Simulation summary

When monoclinic SnIn2Sr2S7 (space group P21/m, no. 11) is calculated with Boltzmann equation in r2SCAN+rVV10, the proportion of κL due to wave-like phonon tunnelling at 300 K (Boltzmann equation, r2SCAN) is 11.91 %, the highest-to-lowest directional ratio of lattice thermal conductivity κl at 300 K obtained by solving the BTE with r2SCAN force constants is 2.25, the lattice contribution to the thermal conductivity along the least conducting axis at 300 K, calculated by solving the BTE with the r²SCAN functional is 1.48 W/(m·K), the average phonon linewidth-to-frequency ratio at 300 K from the Boltzmann transport equation with r2SCAN is 2.60 %, the lattice thermal conductivity (κxx + κyy + κzz)/3 at 300 K (r2SCAN, BTE) is 2.21 W/(m·K) and the r²SCAN+rVV10 κl,avg at T = 300 K and grain size d = 20 nm is 1.12 W/(m·K). When orthorhombic ZrSc2O5 (space group Pnma, no. 62) is calculated with Boltzmann equation in r2SCAN, the proportion of κL due to wave-like phonon tunnelling at 300 K (Boltzmann equation, r2SCAN) is 41.25 %, the highest-to-lowest directional ratio of lattice thermal conductivity κl at 300 K obtained by solving the BTE with r2SCAN force constants is 1.54, the lattice contribution to the thermal conductivity along the least conducting axis at 300 K, calculated by solving the BTE with the r²SCAN functional is 1.80 W/(m·K), the average phonon linewidth-to-frequency ratio at 300 K from the Boltzmann transport equation with r2SCAN is 6.63 % and the average lattice thermal conductivity at 300 K (r2SCAN) is 2.3 W/(m·K). We ran Boltzmann equation in r2SCAN on orthorhombic MoRbSbO6 (space group Ima2, no. 46) and found that its proportion of κL due to wave-like phonon tunnelling at 300 K (Boltzmann equation, r2SCAN) is 20.61 %, its highest-to-lowest directional ratio of lattice thermal conductivity κl at 300 K obtained by solving the BTE with r2SCAN force constants is 1.42, its lattice contribution to the thermal conductivity along the least conducting axis at 300 K, calculated by solving the BTE with the r²SCAN functional is 1.71 W/(m·K), its average phonon linewidth-to-frequency ratio at 300 K from the Boltzmann transport equation with r2SCAN is 2.46 % and its lattice thermal conductivity (κxx + κyy + κzz)/3 at 300 K (r2SCAN, BTE) is 2.03 W/(m·K). When V2Si2O7 (space group P-1) is calculated with Boltzmann equation in r2SCAN, the proportion of κL due to wave-like phonon tunnelling at 300 K (Boltzmann equation, r2SCAN) is 5.99 % and the mean relative phonon linewidth at 300 K (r2SCAN) is 2.2 %. We ran Boltzmann equation in r2SCAN on Ca3Ga2Sn2SiO12 (space group I41/acd) and found that its proportion of κL due to wave-like phonon tunnelling at 300 K (Boltzmann equation, r2SCAN) is 12.04 %, its highest-to-lowest directional ratio of lattice thermal conductivity κl at 300 K obtained by solving the BTE with r2SCAN force constants is 1.32, its lattice contribution to the thermal conductivity along the least conducting axis at 300 K, calculated by solving the BTE with the r²SCAN functional is 5.43 W/(m·K), its average phonon linewidth-to-frequency ratio at 300 K from the Boltzmann transport equation with r2SCAN is 1.23 % and its average lattice thermal conductivity at 300 K (r2SCAN) is 6.02 W/(m·K). We ran Boltzmann equation in r2SCAN+rVV10 on tetragonal CdSiP2 (cadmium silicon diphosphide) (space group I-42d, no. 122) and found that its proportion of κL due to wave-like phonon tunnelling at 300 K (Boltzmann equation, r2SCAN) is 0.73 %, its highest-to-lowest directional ratio of lattice thermal conductivity κl at 300 K obtained by solving the BTE with r2SCAN force constants is 1.10, its lattice contribution to the thermal conductivity along the least conducting axis at 300 K, calculated by solving the BTE with the r²SCAN functional is 12.07 W/(m·K), its average phonon linewidth-to-frequency ratio at 300 K from the Boltzmann transport equation with r2SCAN is 0.82 % and its mean phonon thermal conductivity κph at 300 K calculated using r2SCAN with van der Waals corrections is 12.8 W/(m·K). Experimentally, it has a thermal conductivity of 13.6 W/(m K) (295 K). We ran Boltzmann equation in r2SCAN+rVV10 on tetragonal Sn2CdMgP4 (space group I-4, no. 82) and found that its proportion of κL due to wave-like phonon tunnelling at 300 K (Boltzmann equation, r2SCAN) is 0.34 %, its highest-to-lowest directional ratio of lattice thermal conductivity κl at 300 K obtained by solving the BTE with r2SCAN force constants is 1.00, its lattice contribution to the thermal conductivity along the least conducting axis at 300 K, calculated by solving the BTE with the r²SCAN functional is 14.57 W/(m·K), its average phonon linewidth-to-frequency ratio at 300 K from the Boltzmann transport equation with r2SCAN is 0.59 % and its lattice thermal conductivity (κxx + κyy + κzz)/3 at 300 K (r2SCAN, BTE) is 14.57 W/(m·K). When tetragonal GaInAg2S4 (space group I-4, no. 82) is calculated with Boltzmann equation in r2SCAN, the proportion of κL due to wave-like phonon tunnelling at 300 K (Boltzmann equation, r2SCAN) is 12.39 %, the highest-to-lowest directional ratio of lattice thermal conductivity κl at 300 K obtained by solving the BTE with r2SCAN force constants is 1.10, the lattice contribution to the thermal conductivity along the least conducting axis at 300 K, calculated by solving the BTE with the r²SCAN functional is 0.79 W/(m·K), the average phonon linewidth-to-frequency ratio at 300 K from the Boltzmann transport equation with r2SCAN is 3.53 % and the lattice thermal conductivity (κxx + κyy + κzz)/3 at 300 K (r2SCAN, BTE) is 0.84 W/(m·K). When PaOI2 (space group R3m) is calculated with Boltzmann equation in r2SCAN+rVV10, the proportion of κL due to wave-like phonon tunnelling at 300 K (Boltzmann equation, r2SCAN) is 0.43 % and the average phonon linewidth-to-frequency ratio at 300 K from the Boltzmann transport equation with r2SCAN is 0.79 %. We ran Boltzmann equation in r2SCAN+rVV10 on LiCd2InTe4 (space group I-42m) and found that its proportion of κL due to wave-like phonon tunnelling at 300 K (Boltzmann equation, r2SCAN) is 1.79 %, its highest-to-lowest directional ratio of lattice thermal conductivity κl at 300 K obtained by solving the BTE with r2SCAN force constants is 1.05, its lattice contribution to the thermal conductivity along the least conducting axis at 300 K, calculated by solving the BTE with the r²SCAN functional is 3.48 W/(m·K), its average phonon linewidth-to-frequency ratio at 300 K from the Boltzmann transport equation with r2SCAN is 1.88 % and its lattice thermal conductivity (κxx + κyy + κzz)/3 at 300 K (r2SCAN, BTE) is 3.54 W/(m·K). We ran Boltzmann equation in r2SCAN on cubic ZnMg3S4 (space group P-43m, no. 215) and found that its proportion of κL due to wave-like phonon tunnelling at 300 K (Boltzmann equation, r2SCAN) is 1.52 %, its highest-to-lowest directional ratio of lattice thermal conductivity κl at 300 K obtained by solving the BTE with r2SCAN force constants is 1.00, its lattice contribution to the thermal conductivity along the least conducting axis at 300 K, calculated by solving the BTE with the r²SCAN functional is 17.71 W/(m·K), its average phonon linewidth-to-frequency ratio at 300 K from the Boltzmann transport equation with r2SCAN is 0.77 %, its lattice thermal conductivity (κxx + κyy + κzz)/3 at 300 K (r2SCAN, BTE) is 17.71 W/(m·K) and its direction-averaged κL (r2SCAN, 300 K, 20 nm grains) is 4.89 W/(m·K). When trigonal SrGeTeO6 (space group P312, no. 149) is calculated with Boltzmann equation in r2SCAN, the proportion of κL due to wave-like phonon tunnelling at 300 K (Boltzmann equation, r2SCAN) is 2.02 %, the highest-to-lowest directional ratio of lattice thermal conductivity κl at 300 K obtained by solving the BTE with r2SCAN force constants is 2.16, the lattice contribution to the thermal conductivity along the least conducting axis at 300 K, calculated by solving the BTE with the r²SCAN functional is 5.68 W/(m·K), the mean relative phonon linewidth at 300 K (r2SCAN) is 1.1 % and the average lattice thermal conductivity at 300 K (r2SCAN) is 10.09 W/(m·K). When delafossite CoCuO2 is calculated with Boltzmann equation in r2SCAN, the proportion of κL due to wave-like phonon tunnelling at 300 K (Boltzmann equation, r2SCAN) is 0.09 %, the highest-to-lowest directional ratio of lattice thermal conductivity κl at 300 K obtained by solving the BTE with r2SCAN force constants is 1.02, the lattice thermal conductivity along the least conductive direction at 300 K (r2SCAN) is 108 W/(m·K), the average phonon linewidth-to-frequency ratio at 300 K from the Boltzmann transport equation with r2SCAN is 1.25 % and the lattice thermal conductivity (κxx + κyy + κzz)/3 at 300 K (r2SCAN, BTE) is 108.68 W/(m·K). When tetragonal Pt4SeS3 (space group P-4m2, no. 115) is calculated with Boltzmann equation in r2SCAN+rVV10, the proportion of κL due to wave-like phonon tunnelling at 300 K (Boltzmann equation, r2SCAN) is 0.21 %, the highest-to-lowest directional ratio of lattice thermal conductivity κl at 300 K obtained by solving the BTE with r2SCAN force constants is 1.39, the lattice contribution to the thermal conductivity along the least conducting axis at 300 K, calculated by solving the BTE with the r²SCAN functional is 35.59 W/(m·K), the average phonon linewidth-to-frequency ratio at 300 K from the Boltzmann transport equation with r2SCAN is 0.26 % and the mean phonon thermal conductivity κph at 300 K calculated using r2SCAN with van der Waals corrections is 44.7 W/(m·K). We ran Boltzmann equation in r2SCAN on tetragonal BeSiSb2 (space group I-42d, no. 122) and found that its proportion of κL due to wave-like phonon tunnelling at 300 K (Boltzmann equation, r2SCAN) is 0.25 %, its highest-to-lowest directional ratio of lattice thermal conductivity κl at 300 K obtained by solving the BTE with r2SCAN force constants is 1.07, its lattice contribution to the thermal conductivity along the least conducting axis at 300 K, calculated by solving the BTE with the r²SCAN functional is 77.19 W/(m·K), its mean relative phonon linewidth at 300 K (r2SCAN) is 0.2 % and its lattice thermal conductivity (κxx + κyy + κzz)/3 at 300 K (r2SCAN, BTE) is 80.84 W/(m·K). We ran Boltzmann equation in r2SCAN on CdGeN2 (space group Pna21) and found that its proportion of κL due to wave-like phonon tunnelling at 300 K (Boltzmann equation, r2SCAN) is 0.51 %, its highest-to-lowest directional ratio of lattice thermal conductivity κl at 300 K obtained by solving the BTE with r2SCAN force constants is 1.17, its lattice contribution to the thermal conductivity along the least conducting axis at 300 K, calculated by solving the BTE with the r²SCAN functional is 23.39 W/(m·K), its average phonon linewidth-to-frequency ratio at 300 K from the Boltzmann transport equation with r2SCAN is 0.74 % and its average lattice thermal conductivity at 300 K (r2SCAN) is 26.07 W/(m·K).